Computed values

Al2SbAs [P-4m2, tetragonal], superlattice with a 1 + 1 repeat
functional: LDA
bulk elastic modulus: 64 GPa

InSbTe3, 2D sheet, bilayer, parallel stacking, Te above subsurface Te
functional: PBE+D3
remark: doubtful
E_vac − E_VBM: 4.27 eV

hexagonal delafossite CuScO2
functional: PBEsol
volume per atom: 12.5 Å^3/atom
experimental value: volume = 12.77 Å³/atom (100 K, diffraction)

MoSeTe, 2D sheet, 2L, θ = 180°, Te atop Se
functional: PBE+SOC
remark: doubtful
CBM depth below vacuum: 4.72 eV

GaBIn2P4 [P-4m2, tetragonal], superlattice with a 2 + 2 repeat
functional: PET-MAD-S 1.6 (machine-learned potential)
volume per atom: 20.3 Å^3/atom

Li2Mg2BiAs [P21/m, monoclinic], superlattice with a 4 + 4 repeat
functional: PET-OMat-S (machine-learned potential)
volume per atom: 20.4 Å^3/atom

Co6NiPd [Pmm2, orthorhombic], superlattice with a 1 + 1 repeat
functional: PBEsol
formation energy: 0.05 eV atom⁻¹

CdCl2, 2D sheet, double layer, interlayer rotation 180°, Cl–Cl eclipsed across the interface
functional: HSE06
theoretical lowest direct band-gap energy E_dir: 4.962 eV

cubic perovskite CsPbCl3
functional: r2SCAN
volume per atom: 36.1 Å^3/atom
experimental value: volume = 35.22 Å³/atom (diffraction)

ZrCl, sheet, two layers, parallel, Cl over Zr
functional: LDA
binding energy per unit area between the two layers: 0.204 J m⁻²

NiAgCu2 [P4/mmm, tetragonal]
functional: SevenNet-0 (machine-learned potential)
elastic constant C44: 52.31 GPa
maximum phonon frequency at Γ (simulation cell): 231.2 cm^-1

Bi2Te3, 2D sheet, double layer, interlayer rotation 180°, Te–Te eclipsed across the interface
functional: PBE+D3(BJ)
E_vac − E_VBM: 5.11 eV